Simulation summary

InGaNAs (space group P3m1, #156) by DFT (r2SCAN) -> V/N 19 Å³ per atom
V-Pt-Ni compound V2PtNi8 (space group C2/m, #12), (100) surface, 12.4 Å thick film by WC -> density of electronic states g(E) within roughly 0.2 eV on either side of the Fermi level 1.148 states/eV per atom
Cu-Sn compound Cu3Sn, (0001) slab, with a thickness of about 8 Å by DFT (LDA) (remark: doubtful: the k-mesh, or the interpolation on it, may be too coarse) -> electron work function 4.8 eV
In3Al2P5 (indium aluminum phosphide) (space group Cm, #8), (010) surface, 8.1 Å thick film by hybrid DFT (HSE06) -> computed band gap 2.1 eV; vs experiment: In3Al2P5 (alloy, P63mc): band gap 2.23 eV (nanostructure, 300 K, photoluminescence)
Sr2GaSbP (space group P21/m, #11) by DFT-PBEsol -> computed band gap 0.0 eV
Ga4BAs5 (space group I-4, #82), neutral Ga_B, 40-atom host supercell, chemical potentials taken from the elemental phases by DFT (r2SCAN) (remark: doubtful) -> E_form -0.8 eV
InAuZrTe3 (indium gold zirconium telluride) (space group Cmcm, #63) by PET-OMat-S (machine-learned potential) (remark: without LO-TO splitting) -> ω_max(Γ) 179 cm^-1
SrPt2SnAs (strontium platinum tin arsenide) (space group P21/m, #11) by DFT (LDA) -> density of electronic states g(E) within roughly 0.2 eV on either side of the Fermi level 0.473 states/eV per atom